ReNb₂ZrS₈ (space group P3m1, trigonal) (biaxially strained by +1.6% in the (0001) plane, cell otherwise fixed) was studied in HISS, where its calculated Eg equals 0.00 eV.
Al₃W₃Nb₂TaTi₃ (space group Imm2, orthorhombic) (+2% biaxial strain parallel to (001)) was studied in LDA, where its calculated Eg equals 0.00 eV.
Within HSE06, MoHf₂N₃ (space group Immm, orthorhombic) is found to have a calculated Eg of 0.00 eV.
Within r²SCAN, VPd (space group Pmma) (-0.75% uniaxial strain along [100]) is found to have a calculated Eg of 0.00 eV.
Li2Tl2SSe3 (space group C2) was studied in HSEsol, where its calculated Eg equals 1.73 eV.
Within GW (G0W0@PBE), GaCl2I (space group C2/m) is found to have a calculated Eg of 5.31 eV.
Within mBJ, monoclinic WMgO₄ (+1% biaxial strain parallel to (001)) is found to have a calculated Eg of 4.55 eV. As measured, unstrained WMgO4 (wolframite, monoclinic, P2/c) has a band gap of 4.06 eV.
W₂OF₈ (space group C2/m, monoclinic) (+2.4% biaxial strain parallel to (001)) was studied in HISS, where its calculated Eg equals 1.64 eV.
Zn₂Cu₄Si₂Se₅S₃ (space group P1, triclinic) was studied in HSE12, where its calculated Eg equals 2.49 eV.
Within HSE06, Ga₂Cu₂Se₃S (space group C2, monoclinic) (at p = 3 GPa) is found to have a calculated Eg of 1.72 eV. As measured, CuGaS0.5Se1.5 (alloy, I-42d) at ambient pressure has an optical gap of 1.67 eV (absorption).
SnB₂O₃Cl₂ (space group P31m, trigonal) was studied in RS-DDH+SOC, where its calculated Eg equals 4.00 eV.
Within HSE06, Mg₂Be₂Se₃Te (space group R3m, rhombohedral) (-1% strain applied along the [11̄00] axis) is found to have a calculated Eg of 1.93 eV.
PtAu5 (space group C2/m) was studied in HSE06, where its calculated Eg equals 0.00 eV.
GaPd₇ (space group Fm3̄m, cubic) was studied in LDA, where its calculated Eg equals 0.00 eV.
Within GW (G0W0@r2SCAN), Na2AgAs (space group Cmcm) is found to have a calculated Eg of 1.07 eV.
In2GaAsSb2 (space group P-4m2) (at 4 GPa) was studied in r²SCAN, where its calculated Eg equals 0.24 eV.
Within rMS-RPBEl, CuPt (space group Pmmn, orthorhombic) is found to have a calculated Eg of 0.00 eV.
Ga₂Ti₆C (space group P4/mmm, tetragonal) (+1% strain applied along the [001] axis) was studied in r²SCAN, where its calculated Eg equals 0.00 eV.
Within HSE06, W₃Ti₃Ge₂Si (space group P6̄2m, hexagonal) is found to have a calculated Eg of 0.00 eV.
Within HSE06, NiMg₅ (space group P4/mmm, tetragonal) is found to have a calculated Eg of 0.00 eV.
Within HSE03+SOC, Ti₄C (space group I4₁/amd, tetragonal) is found to have a calculated Eg of 0.00 eV.
Pd3Pt3GeSi2 (space group P-6) was studied in HSE06, where its calculated Eg equals 0.00 eV.
GaBAl4N6 (space group Cm) was studied in r2SCAN+D3(BJ)-ATM, where its calculated Eg equals 3.61 eV.
CdAu₅ (space group P6̄2m, hexagonal) was studied in HSE06, where its calculated Eg equals 0.00 eV.
ordered Y₂In₀.₅Al₀.₅ (space group P6̄m2, hexagonal) (same cell size and shape as Sc₄InAl) was studied in HSE12, where its calculated Eg equals 0.00 eV.
Within AM05, LaBaNO (space group R3m, rhombohedral) (+1% biaxial strain parallel to (101̄0)) is found to have a calculated Eg of 0.86 eV.
Within vdW-DF3-opt1, SnInCu (space group P4/nmm, tetragonal) is found to have a calculated Eg of 0.00 eV.
Sn₂S₃ (space group P3̄m1, trigonal) (same cell size and shape as Sn₂Se₃) was studied in mBEEF, where its calculated Eg equals 0.00 eV. Experiment gives unstrained Sn2S3 (Pnma) a band gap of 1.1 eV (single crystal, 300 K, indirect, XPS and IPES).
Co₂P₂SeS (space group P2₁, monoclinic) was studied in DD-r2SCANH, where its calculated Eg equals 1.54 eV.
Within HSE06, Sc4IrZn3 (space group P4/mmm) is found to have a calculated Eg of 0.00 eV.
Within HSE06, AuLaOS (space group Cmme, orthorhombic) is found to have a calculated Eg of 1.56 eV.
Zn₂Au₂La (space group Fmmm, orthorhombic) was studied in r2SCAN+D3(BJ)-ATM, where its calculated Eg equals 0.00 eV.